Simulation summary

We ran PET-MAD-S 1.6 (machine-learned potential) on Zr₆PdSe₂ (P6̄2m) and found that its elastic modulus C44 is 62.91 GPa, its polycrystalline Poisson's ratio ν (Hill average) is 0.305, its polycrystalline longitudinal elastic wave velocity v_l is 5.235 km s⁻¹, its transverse sound velocity v_t of the polycrystalline aggregate is 2.770 km s⁻¹ and its Debye temperature from elastic constants is 339.1 K.
When Co6HfZr2Si6 (I4/mmm) is calculated with SevenNet-l3i5 (machine-learned potential), the elastic modulus C44 is 66.49 GPa and the polycrystalline Poisson's ratio ν (Hill average) is 0.353.
We ran GGA-PBEsol on chalcopyrite cadmium germanium phosphide and found that its elastic modulus C44 is 49.74 GPa, its polycrystalline Poisson's ratio ν (Hill average) is 0.286, its polycrystalline longitudinal elastic wave velocity v_l is 5.191 km s⁻¹, its transverse sound velocity v_t of the polycrystalline aggregate is 2.840 km s⁻¹ and its Debye temperature from elastic constants is 335.6 K. When it is measured, the Debye temperature is 340 K (chalcopyrite, calorimetric, 0 K value, low-temperature specific heat).
We ran PET-MAD-S 1.6 (machine-learned potential) on Nb₃C₂ (P4/mbm) and found that its elastic modulus C44 is 80.82 GPa, its polycrystalline Poisson's ratio ν (Hill average) is 0.329, its polycrystalline longitudinal elastic wave velocity v_l is 6.478 km s⁻¹, its transverse sound velocity v_t of the polycrystalline aggregate is 3.274 km s⁻¹ and its Debye temperature from elastic constants is 475.1 K.
We ran PET-OMat-S (machine-learned potential) on TaAuAl (P4/nmm) and found that its elastic modulus C44 is 45.90 GPa, its polycrystalline Poisson's ratio ν (Hill average) is 0.372, its polycrystalline longitudinal elastic wave velocity v_l is 3.830 km s⁻¹, its transverse sound velocity v_t of the polycrystalline aggregate is 1.730 km s⁻¹ and its Debye temperature from elastic constants is 224.2 K.
We ran SevenNet-0 (machine-learned potential) on VGaO3 (P63/mmc) (remark: doubtful: the cell is unstable against strain in DFT) and found that its elastic modulus C44 is 53.64 GPa, its polycrystalline Poisson's ratio ν (Hill average) is 0.389, its polycrystalline longitudinal elastic wave velocity v_l is 6.714 km s⁻¹, its transverse sound velocity v_t of the polycrystalline aggregate is 2.866 km s⁻¹ and its Debye temperature from elastic constants is 435.1 K.
We ran GGA-PBEsol on Rh3Ga (Pm-3m) and found that its elastic modulus C44 is 116.0 GPa and its polycrystalline Poisson's ratio ν (Hill average) is 0.385.
We ran GGA-PBEsol on La2Ni2O5 (P42/m) and found that its elastic modulus C44 is 52.02 GPa, its polycrystalline Poisson's ratio ν (Hill average) is 0.314, its polycrystalline longitudinal elastic wave velocity v_l is 5.801 km s⁻¹, its transverse sound velocity v_t of the polycrystalline aggregate is 3.018 km s⁻¹ and its Debye temperature from elastic constants is 429.7 K.
When Pd2Ag2Al (I4/mmm) is calculated with PET-OMAD-S (machine-learned potential), the elastic modulus C44 is 69.26 GPa, the polycrystalline Poisson's ratio ν (Hill average) is 0.342, the polycrystalline longitudinal elastic wave velocity v_l is 4.514 km s⁻¹, the transverse sound velocity v_t of the polycrystalline aggregate is 2.213 km s⁻¹ and the Debye temperature from elastic constants is 299.2 K.
We ran SevenNet-0 (machine-learned potential) on NiSi (nickel monosilicide) (Pmmn) (remark: doubtful: it relaxed to a cell whose proportions differ from the given one's by over 8%) and found that its elastic modulus C44 is 52.55 GPa, its polycrystalline Poisson's ratio ν (Hill average) is 0.412, its polycrystalline longitudinal elastic wave velocity v_l is 5.874 km s⁻¹, its transverse sound velocity v_t of the polycrystalline aggregate is 2.276 km s⁻¹ and its Debye temperature from elastic constants is 338.6 K. Experimentally, NiSi (Pnma) has a Debye temperature of 497 K (single crystal, calorimetric, T^3 term of the low-temperature specific heat).
When TaRu2Ge (I4/mmm) is calculated with PET-OMAD-S (machine-learned potential), the elastic modulus C44 is 94.83 GPa, the polycrystalline Poisson's ratio ν (Hill average) is 0.339, the polycrystalline longitudinal elastic wave velocity v_l is 5.277 km s⁻¹, the transverse sound velocity v_t of the polycrystalline aggregate is 2.602 km s⁻¹ and the Debye temperature from elastic constants is 357.3 K.
When Hf₄AuGaN₂ (P6̄m2) is calculated with MACE-MPA-0 (machine-learned potential), the elastic modulus C44 is 67.04 GPa, the polycrystalline Poisson's ratio ν (Hill average) is 0.307, the polycrystalline longitudinal elastic wave velocity v_l is 4.168 km s⁻¹, the transverse sound velocity v_t of the polycrystalline aggregate is 2.200 km s⁻¹ and the Debye temperature from elastic constants is 293.0 K.